[SevenNet-l3i5 (machine-learned potential)] cubic RbNiF3 (Pm-3m): arithmetic mean of the Voigt and Reuss shear moduli = 42.14 GPa, Hill Young's modulus E_H = 108.0 GPa, maximum zone-centre vibrational frequency of the computational cell = 468.7 cm⁻¹, Poisson's ratio (Voigt–Reuss–Hill average) = 0.281, longitudinal sound speed in the polycrystalline material = 5.415 km/s, transverse elastic wave velocity in the polycrystal = 2.986 km/s
[r²SCAN+D3(BJ)] AsIS (Pnma), +1% biaxial strain parallel to (001): volume per atom = 27.8 A^3/atom
[GGA-PBEsol] alpha-Ga2O3 (R-3c): min. optical phonon freq. at Γ (imag. as negative) = 150.7 cm⁻¹, average electronic part of the relative permittivity = 4.373, mean long-wavelength refractive index = 2.091, optical anisotropy Δn (n_e − n_o) = -0.030; vs lab value: electronic permittivity 3.69 (α, corundum); Ga2O3 (R-3c): refractive index 2.01 (film, 269 nm, at 633 nm, spectroscopic ellipsometry)
[optB88-vdW] TaTe4W (P-6m2): electronic density of states near the Fermi level (within about 0.2 eV) = 0.503 states/eV per atom